formula	symmetry	system	theory	result	experimental value
CsAuSe	Cmcm	+0.75% biaxial strain in the (001) plane	PBE0@PBE	calculated lowest direct bandgap 3.497 eV	-
orthorhombic Al<sub>3</sub>PAs<sub>2</sub>	Imm2, no. 44	-1% uniaxial strain along [010]	PBEsol	calculated lowest direct bandgap 1.478 eV	-
In<sub>2</sub>Sb<sub>2</sub>S<sub>3</sub>Te<sub>2</sub>Se	-	atomically thin sheet, on the lattice of Bi2Sb2S3Te2Se	PBEsol	calculated lowest direct bandgap 0.848 eV	-
orthorhombic CuAlCl<sub>4</sub>	Cmmm, no. 65	-	HSE06	calculated lowest direct bandgap 2.967 eV	CuAlCl4 (P-42c): optical gap 4.3 eV (powder, diffuse reflectance edge)
Hf4S5TeSe2	Cm	-	HSEsol	calculated lowest direct bandgap 0.600 eV	-
Bi4O4TeSe	Cmmm	-	r²SCAN	calculated lowest direct bandgap 1.306 eV	-
InGaN2	P3m1	-1% uniaxial strain along [11-20]	GLLB-SC	calculated lowest direct bandgap 1.018 eV	In0.5Ga0.5N (alloy, wurtzite, P63mc): band gap 1.75 eV (film, 295 K, optical absorption)
cubic CdSe	F-43m, no. 216	-	PBE0	calculated lowest direct bandgap 1.921 eV	band gap 1.7 eV (zincblende, 300 K)
Sc2In2AlN5	R3m	-	PBE	calculated lowest direct bandgap 1.550 eV	-
WS<sub>2</sub>	-	atomically thin sheet, +0.5% uniaxial strain along a shortest lattice vector	HSE06	calculated lowest direct bandgap 2.266 eV	-
rhombohedral AlB<sub>3</sub>N<sub>4</sub>	R3m, no. 160	-	PBE+D3(BJ)	calculated lowest direct bandgap 4.024 eV	-
trigonal ZrPCl	P3m1, no. 156	+1.6% biaxial strain in the (0001) plane	PBE+D3(BJ)	calculated lowest direct bandgap 1.937 eV	-
orthorhombic NaLiIn<sub>2</sub>Se<sub>4</sub>	C222<sub>1</sub>, no. 20	-	HSE06@PBE	calculated lowest direct bandgap 2.326 eV	-
Ca2ZrTiO6	P4/mmm	-	PBEsol	calculated lowest direct bandgap 1.916 eV	-
orthorhombic Ba<sub>3</sub>SrZr<sub>2</sub>O<sub>8</sub>	Amm2, no. 38	+1.5% uniaxial strain along [001]	r²SCAN	calculated lowest direct bandgap 3.751 eV	-
rhombohedral KNbO<sub>3</sub>	-	-0.8% uniaxial strain along [11-20]	HSE06@PBE	calculated lowest direct bandgap 5.025 eV	-
orthorhombic KHClF	Ima2, no. 46	-	HSE06	calculated lowest direct bandgap 6.691 eV	-
wurtzite GaN	P63mc	at 1.5 GPa	HSEsol	calculated lowest direct bandgap 2.831 eV	GaN (2H, P63mc) at ambient pressure: band gap 3.4 eV
ZrSnS<sub>4</sub>	-	atomically thin sheet, +3% uniaxial strain in its plane, at right angles to a shortest lattice vector, other dimensions held	HSE06@PBE	calculated lowest direct bandgap 1.795 eV	-
orthorhombic ordered Hf<sub>0.25</sub>Zr<sub>0.75</sub>O<sub>2</sub>	Amm2, no. 38	-	HSE06@PBE	calculated lowest direct bandgap 6.260 eV	-
tetragonal LaCuOSe	P4/nmm, no. 129	-2% biaxial strain in the (001) plane	PBE	calculated lowest direct bandgap 1.609 eV	unstrained LaCuOSe (P4/nmm): band gap 2.82 eV
cubic ordered CsI<sub>0.75</sub>Br<sub>0.25</sub>	Im-3m, no. 229	-	HSE06	calculated lowest direct bandgap 4.465 eV	-
monoclinic Cs<sub>2</sub>Ni<sub>2</sub>Cl<sub>3</sub>I<sub>3</sub>	Cm, no. 8	spins alternating (001) planes	HSE03	calculated lowest direct bandgap 2.851 eV; largest local spin magnetic moment μ<sub>spin</sub> 1.591 μB	-
Sr3CaSe4	Cmmm	-0.8% biaxial strain in the (001) plane	r²SCANh	calculated lowest direct bandgap 3.159 eV	-